DFT results

At the LDA level, trigonal As2 Be2 Li1 Na1 (space group P-3m1, No. 164) (on the lattice of NaLiBe2P2) shows a computed Eg of 1.11 eV.
At the HSE06 level, tetragonal Ag1 Cu2 W1 (space group P4/mmm, No. 123) shows a compression modulus of 155 GPa.
At the HSE06 level, tetragonal Co2 Nb1 V1 (space group P4/mmm, No. 123) shows a V/N of 12.5 Å3/atom.
At the r²SCAN level, K2HfF4BrCl (space group Cm) shows a mean shortest distance from Br to any other atom of 2.685 Å.
At the PBEsol level, orthorhombic Li2 O3 Zr1 (space group Cmmm, No. 65) shows a lowest q = 0 optical phonon frequency ν_opt (minus sign if imaginary) of 222.5 cm⁻¹.
At the HSE06 level, Hf4RhAu (space group P4/mmm) shows a ΔHf of -0.58 eV per atom.
At the PBEsol+DMFT level, Fe4Sn3 (space group I4/mmm) shows a highest long-lived on-site d-electron moment in the paramagnetic (PM) phase of 2.158 μ_B and a maximum equal-time d-shell moment of 2.496 μ_B.
At the PET-OMat-S (machine-learned potential) level, NaLi2As (space group R3m) shows a ΔHf of -0.57 eV per atom.
At the PBEsol level, orthorhombic Mn1 Pt2 Ta1 (space group Fmmm, No. 69) shows a net magnetic moment μ of 0.67 μB/atom.
According to PBEsol, orthorhombic Al5 P3 Se3 (space group Pmm2, No. 25) (remark: doubtful) has an electron effective mass of 0.37 mₑ.
At the BEEF-vdW level, monoclinic Hf1 N2 Y2 (space group C2/m, No. 12) shows a computed Eg of 0.00 eV.
According to r2SCAN+rVV10, trigonal Bi2 Ge2 S5 (space group P-3m1, No. 164) has a lowest q = 0 optical phonon frequency ν_opt (minus sign if imaginary) of -95.54 cm⁻¹.
According to r²SCAN, delafossite AgInO2 (-1.2% uniaxial strain along [1-100]) has a computed Eg of 0.70 eV. Measurements on unstrained AgInO2 (3-layer polytype, R-3m) find a band gap of 2.1 eV (powder, diffuse reflectance).
At the HSE06 level, orthorhombic Mg3 S2 Se1 (space group Cmcm, No. 63) shows a computed Eg of 4.04 eV.
According to HSE06, cubic Te (space group Pm-3m, No. 221) (at 1.5 GPa) has a V/N of 30.8 Å3/atom. Measurements on Te (P3121) at ambient pressure find a volume of 34.00 Å³/atom (diffraction).
According to HSE06, tetragonal Cs1 H2 I4 Rb1 (space group I422, No. 97) has a computed Eg of 4.73 eV.